Task: estimate the r2SCAN result for BaFe2O2S2 (C2/m).
Answer: volumetric mass density 3.92 g/cm³ and energy of cohesion 4.87 eV atom⁻¹

Q: What does HSE06 give for PbB$_{2}$O$_{3}$F$_{2}$ (P$\bar{3}$, #147)?
A: The calculated smallest direct gap is 6.53 eV.

Task: estimate the HSE06 result for OsVO4 (I41md).
Answer: calculated VBM–CBM gap 1.36 eV

Task: estimate the r2SCAN+U result for RhFeO$_{3}$ (R3c, #161).
Answer: maximum on-site magnetic moment 3.88 μB, μ_0M_s 0.00 T and energy change from FM to the most stable non-FM ordering -123 meV per magnetic atom

Task: estimate the r2SCAN result for LiYO2 (R-3m).
Answer: magnetic moment 0.00 μB/atom

Q: What does r2SCAN give for ZnLa$_{2}$Sb$_{4}$ (I$\bar{4}$m2, #119)?
A: The incompressibility is 59 GPa.

Task: estimate the HSEsol result for CaCu4P2 (P42/mnm).
Answer: enthalpy of formation -0.54 eV atom⁻¹

Task: estimate the r2SCAN result for Lu5As3P (P4/nmm).
Answer: mean atomic volume 22.4 Å³/atom

Task: estimate the r2SCAN+U result for MnK$_{2}$O$_{3}$ (P$\bar{1}$, #2).
Answer: volumetric mass density 3.46 g/cm³
Experimentally, MnK2O3 (phase not stated) has a density of 3.071 g/cm³ (298 K).

Q: What does PBE0 give for melilite-type MgSr$_{2}$Ge$_{2}$O$_{7}$?
A: The calculated VBM–CBM gap is 6.24 eV.

Q: What does r2SCAN give for ZnCa$_{2}$Li (Amm2, #38)?
A: The enthalpy of formation is -0.10 eV atom⁻¹.

Task: estimate the PBE result for Au$_{2}$Ba$_{2}$Te$_{2}$S (R$\bar{3}$m, #166).
Answer: mean atomic volume 33.5 Å³/atom

Q: What does HSEsol give for AuBeCsS$_{2}$ (Cccm, #66)?
A: The calculated VBM–CBM gap is 1.76 eV.

Task: estimate the PBE result for Ir$_{2}$NdB$_{2}$ (Fddd, #70).
Answer: mean atomic volume 15.2 Å³/atom

Task: estimate the an optimally tuned hybrid with spin-orbit coupling result for RbBF$_{4}$ (P4/n, #85).
Answer: calculated VBM–CBM gap 14.32 eV

Q: What does r2SCAN give for EuAlF5 (C2/c) (remark: the magnetic order is undecided)?
A: The maximum on-site magnetic moment is 6.74 μB, the μ_0M_s is 0.80 T and the energy change from FM to the most stable non-FM ordering is 0.0 meV per magnetic atom.

Task: estimate the HSE06 result for NaH2(BH4) (Fdd2).
Answer: enthalpy of formation -0.23 eV atom⁻¹

Task: estimate the r2SCAN result for CsRuBr6 (F-43m).
Answer: mean atomic volume 37.9 Å³/atom

Task: estimate the PBEsol result for Co$_{3}$Ce$_{2}$Ge$_{5}$ (Ibam, #72).
Answer: log10 of the Kondo temperature T$_{K}$ in K 3.4, fraction of time with no 4f electrons on Ce within the Kondo model 31 % and mean 4f hybridization function Δ(E) between E$_{F}$ − 3 eV and E$_{F}$ 143 meV

Task: estimate the PBE result for La2CoMnO6 (P21/c).
Answer: volumetric mass density 6.78 g/cm³, ΔE vs. competing phases -7 meV per atom and energy of cohesion 6.06 eV atom⁻¹

Q: What does HSE06 give for dolomite-type SrMgC$_{2}$O$_{6}$?
A: The calculated VBM–CBM gap is 7.06 eV.

Q: What does r2SCAN give for AuAgCl$_{4}$ (P2$_{1}$/c, #14)?
A: The magnetic moment is 0.00 μB/atom.

Task: estimate the PBE result for vacancy-ordered double perovskite TiCs$_{2}$Cl$_{6}$.
Answer: mean atomic volume 33.0 Å³/atom
Experiment gives it a volume of 29.64 Å³/atom (diffraction).

Q: What does r2SCAN+U+rVV10 give for WCoCsCl$_{6}$ (P$\bar{6}$m2, #187)?
A: The enthalpy of formation is -1.33 eV atom⁻¹.